Calculated properties

Sm2Mn3Sb4S12 in C2/m by HSEsol (remark: 4f levels left out) → calculated smallest valence-to-conduction band separation at the same k-point 1.87 eV [lab value: optical gap 1.5 eV]
lithium fluoride (LiF) in Fm-3m, no. 225 by rev-vdW-DF2 → TO phonon frequency at Γ 297 cm⁻¹ [lab value: zone-centre TO phonon 305 cm⁻¹ (rock-salt, far-IR reflectance)]
Pb7O4(BO3)Br3 in C2/c by LDA → E_form -1.44 eV per atom
α-tin(II) selenide in Pnma, no. 62 by AM05 → stiffness matrix element C33 35.8 GPa, stiffness matrix element C44 37.7 GPa, stiffness matrix element C66 17.9 GPa
fcc calcium by vdW-DF3-opt2 → a 5.440 angstrom [lab value: a = 5.582 Å (fcc)]
zircon-type yttrium orthovanadate by revPBE+D3 (remark: the highest polar mode's) → TO phonon frequency at Γ 802 cm⁻¹
platinum manganese (MnPt) in P4/mmm, no. 123 by HSE06+D3 → Mn spin moment 4.25 μB [lab value: ordered moment 4.3 μB (powder, for Mn, 295 K, neutron diffraction)]
Na₃Si₁₇ in Fd-3m, no. 227 by vdW-DF2 → E_form 0.07 eV per atom
D88 Zr₅Si₃ by revTPSS → compressional wave velocity v_p 6.61 km/s, speed of sound (shear) 3.93 km/s, θ_D 485 K [lab value: Debye temperature 434 K (calorimetric, low-temperature specific heat)]
cubic Laves phase YIr₂ by B3LYP → E_form -1.01 eV per atom [lab value: formation enthalpy -178.2 kJ/mol, or -0.6156 eV/atom (powder, direct synthesis calorimetry at 1473 K)]
AgCd₂GaS₄ in Pmn2₁, no. 31 by r2SCAN+D3 → volume 23.1 Å^3/atom [lab value: volume 23.30 Å³/atom (293 K, diffraction)]
rock-salt magnesium sulphide by HSE06+D3 → calculated smallest valence-to-conduction band separation at the same k-point 5.28 eV
euclase (BeAlSiO₄(OH)) by LDA → volume 8.4 Å^3/atom [lab value: volume 8.67 Å³/atom (diffraction)]
Re₄Si₇ in Cm, no. 8 by revTPSS → volume 13.5 Å^3/atom
Nb2SnC MAX phase in P63/mmc by SCAN → volume 15.8 Å^3/atom
iron monoaluminide (FeAl) in Pm-3m, no. 221 by r2SCANh → Fe spin moment 2.68 μB [lab value: ordered moment 0 μB (for Fe)]